DFT results

Compound; Symmetry; Case; experiment; Functional; Remark; Result
Cu3AsS4; P-43m; +1% uniaxial strain along [001]; -; GGA-PBEsol; -; "density of electronic states g(E) within roughly 0.2 eV on either side of the Fermi level 0.315 states/eV per atom; energy difference ΔE with respect to the unstrained lattice 0.215 meV per atom; axial stress under uniaxial loading (tensile positive) 0.522 GPa"
Ba2 Cd1 S3; Pnma; +3.6% shear strain between [100] and [001]; -; PET-MAD-S 1.6 (machine-learned potential); -; "energy difference ΔE with respect to the unstrained lattice 2.865 meV per atom; shear stress τ 0.897 GPa"
B2 CoGa; Pm-3m; -0.75% biaxial strain in the (111) plane; unstrained CoGa (Pm-3m): volume 11.98 Å³/atom (diffraction); OFR2; -; average volume per atom 11 Å³/atom
Ag7 Mg1; Fmmm; -; -; r²SCAN; -; ΘD (elastic) 224.4 K
Bi3 Fe1 Mn1 O14 Sb3; R-3m; -; -; GGA-PBEsol; not the ground state; average volume per atom 13 Å³/atom
Ga1 In3 S1 Se3; Cm; -1% biaxial strain in the (100) plane; -; HSE06+D3; -; "longest Se–X distance (X = first-shell neighbor) 2.637 Å; out-of-plane strain ε⊥ for the (100) orientation 0.657 %"
Al1 In3 P4; Cmmm; -; -; GGA-PBEsol; -; "density 5.330 g cm⁻³; mean nearest-neighbour distance 2.623 Å; cell length a 7.624 Å; lattice constant b 10.71 Å; c-axis lattice parameter 3.781 Å; P-site bond length averaged over the 6 nearest neighbours 2.684 Å"
beta-Fe₂O₃; -; -; Fe2O3 (R-3c): volume 10.06 Å³/atom (diffraction); MACE-MPA-0 (machine-learned potential); -; average volume per atom 11 Å³/atom
Cu1 Ga1 Hg2 Se4; Aem2; -; -; LDA; -; computed Eg 0.0 eV
Bi1 Ga1 Ni2 O6; R3; -1.2% biaxial strain in the (11-20) plane; -; HSE; -; out-of-plane strain ε⊥ for the (11-20) orientation 1.002 %
Ge1 Li1 Lu1 Ni1; F-43m; -; -; LAK; -; directional harmonic mean hole mass ⟨1/mh*⟩⁻¹ 0.256 m_0
Al1 Hf1 Ti6; P-6m2; -; -; r²SCAN; -; average volume per atom 18 Å³/atom
Ga6 Mg1 Zr1; C2/m; C2/m order; -; r2SCAN+D3(BJ)-ATM; -; density of electronic states g(E) within roughly 0.4 eV on either side of the Fermi level 0.357 states/eV per atom
Mo1 Si2 Ta3; Fmm2; -; -; PET-MAD-S 1.6 (machine-learned potential); -; formation enthalpy -0.5 eV atom⁻¹
Br6 Mg1 V1; R-3; -3% biaxial strain in the (0001) plane; -; GGA-PBEsol; -; magnetic moment 0.1 μB/atom
Al2 Bi3 O9 Ru1; P-3m1; -; -; GGA-PBEsol; -; lowest ω_opt(Γ) (< 0 if imaginary) -205.7 cm⁻¹